First-principles data

| Crystal | Symmetry | Case | Theory | Remark | Result | measured |
|---|---|---|---|---|---|---|
| ordered MgS$_{0.5}$Se$_{0.5}$ | P3m1 | under 10 GPa | PET-OMat-S (machine-learned potential) | - | average volume per atom 19 Å3/atom | - |
| SiO2 | P6222 | -1% biaxial strain in the (10-10) plane | DFT (PBE) | - | energy relative to the unstrained structure 1.910 meV atom⁻¹; average of the two in-plane principal stresses (tension taken as positive) -2.089 GPa | - |
| GeSb (germanium antimonide) | Pm$\bar{3}$m | - | DFT (PBE) | - | electronic DOS in a window of about ±0.2 eV centered on the Fermi energy 0.537 states/eV per atom; mean carrier speed at the Fermi energy 14.02 10⁵ m/s | - |
| SrBa$_2$F$_6$ (strontium barium fluoride) | P$\bar{3}$m1 | - | DFT (PBEsol) | doubtful | orientationally averaged effective hole mass (harmonic average) 5.669 mₑ | - |
| VWSe$_4$ (vanadium tungsten selenide) | P$\bar{6}$m2 | - | DFT (PBE) | - | magnetic moment per atom 0.2 μB/atom | - |
| TiMg2GeS6 | R3 | - | DFT (PBE) | - | E$_f$ -0.9 eV atom⁻¹ | - |
| HfPtS$_2$Se$_2$ | P2/m | - | MACE-MPA-0+D3(BJ) (machine-learned potential) | - | isotropic shear modulus μ (Hill approximation) 18.67 GPa; aggregate Young's modulus Y (VRH) 49.06 GPa; Poisson's ratio (Voigt–Reuss–Hill average) 0.314 | - |
| anatase titanium dioxide | - | -1% biaxial strain parallel to (110) | LDA (VWN) | - | average electron effective mass 0.54 mₑ | unstrained TiO2 (anatase, I41/amd): electron mass 1 m_e (approximate) |
| ordered W$_{0.25}$Mo$_{0.75}$Se$_2$ | Pmm2 | -0.75% biaxial strain parallel to (010) | rev-vdW-DF2 | - | calculated direct gap E$_g$,dir 1.045 eV | - |
| SnSi$_5$C$_6$ | P3m1 | uniaxially strained by +1.5% along [0001] | DFT (PBEsol) | - | average transverse strain -0.159 % | - |
| Hf$_2$CN | R$\bar{3}$m | - | DFT (PBEsol) | - | average volume per atom 12 Å3/atom | - |
| Ga$_2$AlAs$_3$ (gallium aluminum arsenide) | Imm2 | +1% biaxial strain parallel to (001) | DFT (PBEsol) | without LO-TO splitting | ω$_{max}$(Γ) 350 1/cm | - |
| Ta5NbN6 | Imm2 | -0.8% biaxial strain in the (001) plane | PET-OMat-S (machine-learned potential) | - | average volume per atom 11 Å3/atom | - |
| TiNbN$_2$ (titanium niobium nitride) | P4/mmm | uniaxially strained by +1% along [001] | DFT-LDA | - | average volume per atom 10 Å3/atom | - |
| Ga$_5$Al$_3$As$_2$Sb$_6$ | Pm | +2.4% [010] uniaxial strain, lateral dimensions fixed | DFT (PBEsol) | - | energy relative to the unstrained structure 4.293 meV atom⁻¹; axial stress under uniaxial loading (tensile positive) 2.157 GPa | - |
| Y$_2$Ge$_2$Te$_5$ | P3m1 | P3m1 atomic arrangement with 36% mixed pairs | r²SCAN+rVV10 | doubtful: it includes the strain energy of another functional's geometry | E$_f$ -0.9 eV atom⁻¹ | - |
| c-hafnium oxide | - | under 6 GPa | r2SCAN meta-GGA | without LO-TO splitting | ω$_{max}$(Γ) 612 1/cm | HfO2 (P21/c) at ambient pressure: highest zone-centre phonon 773 cm⁻¹ (Raman scattering) |
| Sr$_2$SnTiO$_6$ (strontium tin titanium oxide) | Fm$\bar{3}$m | - | SevenNet-l3i5 (machine-learned potential) | - | relative energy vs. the P4/mmm polymorph -8.53 meV atom⁻¹ | - |
| BePdF6 | R-3 | -3.6% biaxial strain in the (0001) plane | revPBE | - | orientationally averaged effective hole mass (harmonic average) 3.407 mₑ | - |
| K$_2$SrH$_2$I$_2$ | P4/mmm | under 4 GPa | PBE+D3(BJ) | - | lattice parameter a 4.512 angstrom; lattice parameter c 9.818 angstrom; theoretical density 3.503 g cm⁻³; average distance from each atom to its closest neighbor 2.748 angstrom; average distance from the I site to its 10 nearest neighbors 3.553 angstrom | - |
| SnPbSeTe | R3m | - | r²SCAN+rVV10+SOC | doubtful: the gap is so narrow that the bands may be crossed or inverted | calculated direct gap E$_g$,dir 0.080 eV | - |
| orthorhombic cesium lead bromide | - | - | DFT (PBEsol) | - | average volume per atom 37 Å3/atom | volume 39.66 Å³/atom (293 K, diffraction) |
| B27 titanium monosilicide | - | uniaxially strained by -1.5% along [010] | DFT (PBE) | - | lattice parameter a 6.580 angstrom; b-axis length 3.594 angstrom; lattice parameter c 5.019 angstrom; theoretical density 4.251 g cm⁻³; average distance from each atom to its closest neighbor 2.479 angstrom; minimum first-shell coordination distance d$_{min}$ of Ti 2.566 angstrom | TiSi (Pnma): a = 6.55, b = 3.64, c = 4.99 Å (published cell of synthetic TiSi, on the paper's own axes); unstrained TiSi (yeite, FeB type, Pnma): density 4.24 g/cm³ (single crystal, calculated from EBSD cell and empirical formula) |
| HfZrW$_3$Ti$_3$Si$_8$ | Pmm2 | +2.4% biaxial strain parallel to (001) | DFT (PBE) | - | largest Zr–ligand distance in the first coordination shell 3.212 angstrom; strain perpendicular to the (001) plane -2.837 % | - |
| Ti$_2$RuIrO$_8$ (titanium ruthenium iridium oxide) | Cmm2 | - | DFT-LDA | - | magnetic moment per atom 0.0 μB/atom | - |
| Ba$_3$Ni$_4$Ge$_{12}$Si$_4$ | I4/mmm | - | DFT (PBE) | - | largest on-site spin moment 0.000 μB | - |
| ordered ZnSe$_{0.6}$Te$_{0.4}$ | Imm2 | uniaxially strained by +2% along [001] | SevenNet-0 (machine-learned potential) | - | average volume per atom 26 Å3/atom | - |
| In$_2$MoO$_6$ (indium molybdenum oxide) | P4$_2$/mnm | - | DFT (PBE) | - | elastic stiffness constant C$_{13}$ 114.8 GPa; elastic stiffness constant C$_{33}$ 332.4 GPa; elastic stiffness constant C$_{44}$ 59.46 GPa; Poisson's ratio (Voigt–Reuss–Hill average) 0.319; polycrystalline longitudinal sound velocity 6.397 km s⁻¹; aggregate shear-wave velocity V$_S$ 3.298 km s⁻¹ | - |
| sulvanite Cu3NbS4 | P-43m | - | DFT (PBEsol) | - | calculated band gap E$_g$ 1.6 eV | - |
| ScCu3Se3 | R-3 | +1.5% biaxial strain in the (0001) plane | PBE0 | - | calculated band gap E$_g$ 2.5 eV | - |
| Zr4TiN5 | R-3m | - | DFT (PBE) | - | electronic DOS in a window of about ±0.2 eV centered on the Fermi energy 0.349 states/eV per atom | - |
| Pd$_2$Ge (palladium germanide) | P6$_3$/mmc | under 6 GPa | PET-OMat-S (machine-learned potential) | - | average volume per atom 15 Å3/atom | - |